1. CrRh4 (space group #139): HSE06 lowest Γ-point phonon frequency excluding acoustic modes (imaginary reported as negative) 104.7 cm⁻¹
2. PdAg3Zn4 (space group P4/mmm): r²SCAN+D3(BJ)-ATM+SOC computed energy band gap 0.00 eV
3. NbIr (space group P4/mmm), -1.6% biaxial strain in the (110) plane: HSE06 cell volume per atom 15.4 Å³ per atom; vs lab value: unstrained NbIr (P4/mmm): volume 15.65 Å³/atom (diffraction)
4. In4Br3Cl (space group #8): r2SCAN average electronic part of the relative permittivity 6.560, directionally averaged long-wavelength refractive index 2.561
5. CdSe (space group R3m), -1% uniaxial strain along [1-100]: PBEsol computed energy band gap 0.50 eV; vs lab value: unstrained CdSe (phase not stated): band gap 1.74 eV (bulk material)
6. anatase HfO2 (space group I41/amd): PBEsol lowest Γ-point phonon frequency excluding acoustic modes (imaginary reported as negative) 112.9 cm⁻¹
7. AlBN2 (space group #115), +2% equibiaxial strain in (001), other strain components zero: PBEsol total energy per atom referenced to zero strain 11.62 meV atom⁻¹, average of the two in-plane principal stresses (tension taken as positive) 11.45 GPa
8. Cd3Hg3S4Te2 (space group P3m1): PET-OMat-S (machine-learned potential) formation enthalpy -0.34 eV/atom
9. AuGeSb (space group #198): PET-OMat-S (machine-learned potential) (remark: without LO-TO splitting) top zone-centre optical mode 173 cm⁻¹
10. Li2In2STe3 (space group #5): r²SCAN+D3(BJ)-ATM hole eff. mass (directional harmonic avg.) 0.408 m_0
11. Cd4MgS4Se (space group R3m), +1.6% biaxial strain in the (11-20) plane: HSE06 computed min. direct gap 1.685 eV
12. Hf2ZrN (space group #65): OFR2 cell volume per atom 17.3 Å³ per atom